First-principles data

Within r2SCAN+rVV10, a sheet of SnFBr in P21/m (2 layers) is found to have a calculated minimum direct energy gap of 3.868 eV.
A sheet of ThOI2 in R3m (1 layer) was studied in HSE06+D3(BJ), where its calculated minimum direct energy gap equals 2.538 eV.
The (100) surface of SiSn in C2 (3.8 Å film, hydrogen-capped) was studied in vdW-DF3-opt1, where its calculated minimum direct energy gap equals 3.251 eV.
Experiment gives bulk Cd2ZnSe3 (alloy, P63mc) a band gap of 1.99 eV (295 K, photoluminescence). Within PBEsol+D3, the Cd2ZnSe3(11-20) surface in P3m1 (thickness t = 6.3 Å) is found to have a calculated minimum direct energy gap of 1.542 eV.